DFT results

Task: estimate the rev-vdW-DF2 result for Hf₂Mo₂SeTe₇ in Pm, No. 6.
Answer: mean distance from Hf to its 6 nearest neighbours 2.818 Å

Q: What does PBEsol give for In₂Ga₂AlP₄As in Cm, No. 8?
A: The electron effective mass is 0.09 m_e.

Task: estimate the PBE result for the (001) surface plane of IrPd₂NiGe₂ (iridium palladium nickel germanide) in P4̄m2, No. 115 (t_film = 12.9 Å).
Answer: work function 4.62 eV

Experimentally, ZrSi2 (Cmcm) has a volume of 16.79 Å³/atom (diffraction).
Q: What does r2SCAN give for zirconium disilicide in Fddd, No. 70?
A: The volume is 16.6 Å³/atom.